{"compound": "Lu5In", "space_group": "P4/mmm", "system": "on the lattice of Y5In", "method": "GGA-PBEsol", "remark": "without LO-TO splitting", "highest phonon wavenumber at q = 0 (without LO–TO splitting) [1/cm]": 108}
{"compound": "As₂Cd₂Mg", "space_group": "P3̄m1", "method": "GGA-PBEsol", "remark": "without LO-TO splitting", "highest phonon wavenumber at q = 0 (without LO–TO splitting) [1/cm]": 202}
{"compound": "RbHS", "space_group": "P21/m", "system": "+1.5% biaxial strain in the (010) plane, other dimensions held", "method": "r²SCAN+D3(BJ)-ATM", "remark": "without LO-TO splitting", "highest phonon wavenumber at q = 0 (without LO–TO splitting) [1/cm]": 2658}
{"compound": "Al₃GaP₃Sb", "space_group": "Cm", "system": "-2% uniaxial strain along [010]", "method": "GGA-PBEsol", "remark": "without LO-TO splitting", "highest phonon wavenumber at q = 0 (without LO–TO splitting) [1/cm]": 423}
{"compound": "Ir₃Ru₃V₂", "space_group": "P6̄m2", "method": "GGA-PBEsol", "remark": "without LO-TO splitting", "highest phonon wavenumber at q = 0 (without LO–TO splitting) [1/cm]": 244}
{"compound": "AuPSr₂", "space_group": "Fm3̄m", "method": "WC", "remark": "without LO-TO splitting", "highest phonon wavenumber at q = 0 (without LO–TO splitting) [1/cm]": 165}
{"compound": "ordered W₀.₇₅Mo₀.₂₅", "space_group": "Cmmm", "method": "GGA-PBEsol", "remark": "without LO-TO splitting", "highest phonon wavenumber at q = 0 (without LO–TO splitting) [1/cm]": 245}
{"compound": "Br₆Mo", "space_group": "P3̄1m", "system": "at 1.5 GPa", "method": "DFT-LDA", "remark": "without LO-TO splitting", "highest phonon wavenumber at q = 0 (without LO–TO splitting) [1/cm]": 241}
{"compound": "CsCuSe", "space_group": "Cmcm", "system": "+1.2% uniaxial strain along [100]", "method": "optPBE-vdW", "remark": "without LO-TO splitting", "highest phonon wavenumber at q = 0 (without LO–TO splitting) [1/cm]": 311}
{"compound": "Li4AgCl5", "space_group": "R3m", "method": "GGA-PBEsol", "remark": "without LO-TO splitting", "highest phonon wavenumber at q = 0 (without LO–TO splitting) [1/cm]": 418}
{"compound": "CuNiPdSi", "space_group": "I4̄m2", "method": "GGA-PBEsol", "remark": "without LO-TO splitting", "highest phonon wavenumber at q = 0 (without LO–TO splitting) [1/cm]": 276}
{"compound": "MgO (magnesia)", "space_group": "R3m", "method": "r2SCAN meta-GGA", "remark": "without LO-TO splitting", "highest phonon wavenumber at q = 0 (without LO–TO splitting) [1/cm]": 625, "experiment": "MgO (rocksalt, Fm-3m): highest zone-centre phonon 396 cm⁻¹ (single crystal, 300 K, infrared spectroscopic ellipsometry)"}